DFT results

We ran mBJ on orthorhombic Cd5S3SeTe (Imm2) (P = 8 GPa) and found that its calculated smallest direct gap is 1.934 eV.
We ran LAK on rhombohedral Na2ZrMoO6 (R3) and found that its calculated smallest direct gap is 2.515 eV.
We ran B3LYP on cubic ordered Ge0.5Si0.5O2 (F-43m) and found that its calculated smallest direct gap is 6.019 eV.
Experimentally, unstrained GeO2 (rutile, P42/mnm) has a band gap of 4.6 eV. We ran PBE on argutite (GeO2) (+2.25% biaxial (001) strain at constant perpendicular cell length) and found that its calculated smallest direct gap is 0.856 eV.
We ran HSE06@PBE on calcite-type InBO3 (-4.5% biaxial (10-10) strain at constant perpendicular cell length) and found that its calculated smallest direct gap is 6.024 eV.
We ran GFN1-xTB (tight binding) on a free-standing 2D crystal of CuCl and found that its calculated smallest direct gap is 2.746 eV.
We ran vdW-DF-cx on orthorhombic InGa2Al2P5 (Imm2) (-3.6% biaxial (010) strain at constant perpendicular cell length) and found that its calculated smallest direct gap is 1.094 eV.
When Y2InGaO6 (R3) (on the lattice of Sc2InGaO6) is calculated with PW91, the calculated smallest direct gap is 4.423 eV.
We ran HSE06 on a free-standing 2D crystal of InTe (keeping the InSe lattice) and found that its calculated smallest direct gap is 2.608 eV.
In the lab, unstrained AuTeI (P21/c) shows an optical gap of 0.9 eV (approximate value, spectral reflectance). We ran revPBE+D3(BJ) on AuTeI (P21/c) (+3% biaxial strain in the (010) plane) and found that its calculated smallest direct gap is 1.027 eV.
We ran PBE on a free-standing 2D crystal of SnSe and found that its calculated smallest direct gap is 2.454 eV.
We ran HSE06@PBE on rhombohedral Cs4ZnPAs (R3m) and found that its calculated smallest direct gap is 1.703 eV.
When cubic perovskite KZnF3 (Pm-3m) (-2.4% uniaxial strain along [001]) is calculated with GW (G0W0 from PBE), the calculated smallest direct gap is 8.519 eV.
When Rb2CuAsCl6 (P-3m1) is calculated with PBE+D3, the calculated smallest direct gap is 1.345 eV.
We ran PBEsol on orthorhombic LaTaO4 (Cmc21) (+3.6% biaxial (001) strain at constant perpendicular cell length) and found that its calculated smallest direct gap is 3.501 eV.
We ran HSE06@PBE on α-LiFeO2-type LiInO2 (biaxially strained by +2.4% in the (001) plane) and found that its calculated smallest direct gap is 3.917 eV.
We ran PW91 on trigonal ordered CdSe0.25Te0.75 (P3m1) (biaxially strained by -1% in the (0001) plane) and found that its calculated smallest direct gap is 0.306 eV.
When HfSi2O6 (C222) (-2% uniaxial strain along [010]) is calculated with HSE06@PBE, the calculated smallest direct gap is 6.867 eV.
In the lab, GaSe (R3m) shows a band gap of 2.0 eV. We ran LDA on gamma-GaSe and found that its calculated smallest direct gap is 0.559 eV.
We ran PBEsol on rhombohedral MgCdSn2O6 (R3) (biaxially strained by +1% in the (0001) plane) and found that its calculated smallest direct gap is 1.717 eV.
When rhombohedral Li2HfMoO6 (R3) (biaxially strained by +1.6% in the (0001) plane) is calculated with AM05, the calculated smallest direct gap is 3.282 eV.
When In2GaAlS6 (R3) is calculated with PBE+D2, the calculated smallest direct gap is 0.924 eV.
Experimentally, PbSnO3 (Fd-3m) has a band gap of 2.8 eV (powder, UV-vis diffuse reflectance). We ran HSE06 on tetragonal PbSnO3 (P4mm) and found that its calculated smallest direct gap is 2.857 eV.
We ran PBEsol+D3 on monoclinic Na3BS3 (C2/c) ([001]–[010] shear strain: +4.5%) and found that its calculated smallest direct gap is 2.603 eV.